Simulation summary

Rb3LiCl4 in R-3c, no. 167 by r2SCAN+rVV10 => formation energy per atom -2.22 eV/atom
TiTaO4 in Pc, no. 7 by r2SCAN+U => formation energy per atom -3.21 eV/atom
Y5Ru2O12 in C2/m, no. 12 by r2SCAN meta-GGA => formation energy per atom -3.01 eV/atom
CaLaAgSeS2 in Pnma, no. 62 by r2SCAN meta-GGA => formation energy per atom -1.83 eV/atom
CaGdTiMoO6 in P21, no. 4 by r2SCAN+U => formation energy per atom -3.16 eV/atom
Cu5Zn4Al in P4/m, no. 83 by r2SCAN meta-GGA => formation energy per atom -0.14 eV/atom
HfZrCu2 in P4mm, no. 99 by r2SCAN meta-GGA => formation energy per atom -0.14 eV/atom
CO2 in Pa-3 by r2SCAN+rVV10 => formation energy per atom -1.38 eV/atom
Al2Ge4O9 in R3, no. 146 by HSE06 hybrid DFT => formation energy per atom -2.03 eV/atom
Fe3Cu in Fm-3m, no. 225 by revTPSS => formation energy per atom 0.17 eV/atom
La3MoC3 in P63/m by r2SCAN meta-GGA => formation energy per atom -0.22 eV/atom
Gd4Al4O11 in Pm, no. 6 by r2SCAN meta-GGA => formation energy per atom -3.40 eV/atom
Al2WCN2 in P3m1, no. 156 by r2SCAN meta-GGA => formation energy per atom -0.80 eV/atom
Ca7ZrIrZn in Cmcm, no. 63 by r2SCAN meta-GGA => formation energy per atom -0.23 eV/atom
Ge3Si2O(PO4)6 in P-31c, no. 163 by HSE06 hybrid DFT => formation energy per atom -2.25 eV/atom
YNiBi in P63mc by r2SCAN meta-GGA => formation energy per atom -0.72 eV/atom
AgIn2AsS2 in P-4m2 by r2SCAN meta-GGA => formation energy per atom -0.49 eV/atom
Pd8H7 in Fm-3m, no. 225 by r2SCAN meta-GGA => formation energy per atom -0.06 eV/atom
Ta6InSn in Pm-3, no. 200 by r2SCAN meta-GGA => formation energy per atom 0.00 eV/atom
LaTeCl in P4/nmm, no. 129 by HSE06 hybrid DFT => formation energy per atom -2.22 eV/atom
ZnBe3Se4 in Pmn21, no. 31 by r2SCAN+rVV10 => formation energy per atom -0.90 eV/atom
Zn5Ni2O9 in I41/acd, no. 142 by r2SCAN+U => formation energy per atom -1.28 eV/atom
Be3SiSb2Te2 in P-4m2, no. 115 by r2SCAN+rVV10 => formation energy per atom -0.20 eV/atom
CsRbLa2Si2O8 in P21 by r2SCAN meta-GGA => formation energy per atom -3.11 eV/atom
4H(a)-tantalum diselenide by optB86b-vdW => formation energy per atom -0.82 eV/atom
La2Rh5PtB4 in Pmmm by r2SCAN meta-GGA => formation energy per atom -0.72 eV/atom
Sn4GePI in Fdd2, no. 43 by r2SCANh => formation energy per atom -0.03 eV/atom
boron nitride in F-43m, no. 216 by HSEsol => formation energy per atom -1.42 eV/atom; vs observed: formation enthalpy = -266.9 kJ/mol (powder, 298.15 K, fluorine bomb calorimetry)
Sr2CdP2 in Cmc21 by r2SCAN meta-GGA => formation energy per atom -1.10 eV/atom
La2NpO4S in R-3m, no. 166 by r2SCAN+U => formation energy per atom -3.55 eV/atom
magnesium thioaluminate in Imma, no. 74 by r2SCAN meta-GGA => formation energy per atom -1.36 eV/atom
Be2PH in P21/c, no. 14 by r2SCAN+rVV10 => formation energy per atom -0.24 eV/atom